According to PET-MAD-S 1.6 (machine-learned potential), LiCu (R-3m) has a volume of 12.1 A^3/atom.

According to GFN1-xTB (tight binding), C3Ge2Si (P3m1) has a volume of 12.0 A^3/atom.

According to r2SCAN+rVV10, PtVSe4 (P2/m) (pressure: 1 GPa) has a volume of 20.6 A^3/atom.

According to optB88-vdW, wurtzite gallium nitride (P6_3mc) has a volume of 11.8 A^3/atom. When it is measured, the volume is 11.52 Å³/atom (diffraction).

At the PET-OMat-S+D3(BJ) (machine-learned potential) level, antimony selenide (Pnma) (-0.75% biaxial strain parallel to (100)) shows a volume of 26.2 A^3/atom. When unstrained Sb2Se3 (Pnma) is measured, the volume is 27.09 Å³/atom (diffraction).

According to PET-OMat-S (machine-learned potential), Pd3Pt3CoMn (P-4m2) (uniaxial strain ε = -2.4% along [001]) has a volume of 14.7 A^3/atom.

According to rev-vdW-DF2, TaWS3Te (P3m1) has a volume of 20.6 A^3/atom.

At the PBE level, Zn4HgS5 (I-4m2) shows a volume of 21.4 A^3/atom.

According to EAM (force field), W3Re (Immm) (+0.8% uniaxial strain along [010]) has a volume of 15.2 A^3/atom.

According to PET-MAD-S 1.6 (machine-learned potential), Al2NP (P3m1) (+1.2% biaxial strain parallel to (10-10)) has a volume of 15.1 A^3/atom.

At the PBEsol level, Co2AgTa (P4/mmm) shows a volume of 13.1 A^3/atom.

At the PBEsol level, AlGa3N2As2 (P3m1) shows a volume of 16.4 A^3/atom.

At the PBEsol level, GeSi3O8 (C2) shows a volume of 14.8 A^3/atom.

At the PBEsol level, Zr3Au4 (R-3) shows a volume of 19.1 A^3/atom.

According to PBE+U, Al6Au2Gd2Si3 (I4mm) has a volume of 18.8 A^3/atom.

According to GFN1-xTB (tight binding), Ge5Si3 (P3m1) (+1% biaxial strain parallel to (0001)) has a volume of 23.8 A^3/atom.